Computed values

Crystal  Space group  Case  Functional  Remark  Result  measured
(001)-oriented GeSiO4 surface  P21/c  4.7 Å film  HSE06@PBE  -  calculated band gap 6.26 eV  -
(110)-oriented Co2BeSi surface  Fm-3m  3.8 Å film  LDA  -  density of states within about 0.2 eV of the Fermi level 0.922 states/eV per atom  -
LiSbO3  R-3  -  PBE  -  electron effective mass 0.44 m_e  -
CaFe2P2  I4/mmm  -  PBE  -  volume 14.6 Å³/atom  volume 14.84 Å³/atom (diffraction)
GaAlCu2S4  P-3m1  V_Ga⁰ defect, 32-atom cell  PBE  doubtful  net spin moment of the cell 0.311 μB; largest spin moment on one atom 0.019 μB  -
RhLaSb  P-62m  -  PBEsol  -  density of states within about 0.4 eV of the Fermi level 0.456 states/eV per atom  -
CaSb2  -  (010) surface slab, about 9 Å thick, with Cd for the outermost Ca  PBE  -  mean distance to the nearest neighbour 2.935 Å; height between the outermost atoms 7.125 Å; distance from a replaced site to the nearest atom of the rest of the film 2.839 Å  -
(110)-oriented SnGeSeTe surface  P4mm  8.9 Å film  PBE  doubtful: it includes the strain energy of another functional's geometry  surface energy 0.19 J/m2  -
(110)-oriented rock-salt CaSe surface  Fm-3m  12.5 Å film  PET-MAD-S 1.6 (machine-learned potential)  -  surface energy 0.90 J/m2  -
Sc3InN4  P4/mmm  Si substituting for In, 1 in 4  MACE-MPA-0 (machine-learned potential)  -  substitution energy -1.26 eV  -
(010)-oriented Ta3CN2 surface  Amm2  9.1 Å film  PBEsol  -  work function 4.48 eV  -
SnGe2SeTe2  P3m1  Sb substituting for Te (3-fold site), 1 in 8  PBEsol  doubtful: it includes the strain energy of another functional's geometry  substitution energy 0.59 eV  -
In6Te2Se3S  Cm  -  PBE+D3(BJ)  -  calculated smallest direct gap 0.373 eV  -
Al  Fm-3m  -  EAM (force field)  -  shear modulus (Hill average) 25.66 GPa; Young's modulus (Hill average) 69.07 GPa; elastic constant C11 104.6 GPa; elastic constant C12 59.95 GPa; elastic constant C44 28.15 GPa; Poisson's ratio (Hill average) 0.346  shear modulus 26 GPa (fcc), Young's modulus 69 GPa (wire), C11 107 GPa (fcc, single crystal), C12 61.3 GPa (cubic, single crystal, 298 K), C44 28.2 GPa (fcc, 298 K), Poisson's ratio 0.34
(11-20)-oriented MgPbSeTe surface  R3m  6.4 Å film  PBE  -  ionization potential 4.65 eV  -
Heusler SnAg2Li  -  V_Sn⁰ defect, 32-atom cell, from the pure elements  PBEsol  doubtful  formation energy 1.85 eV  -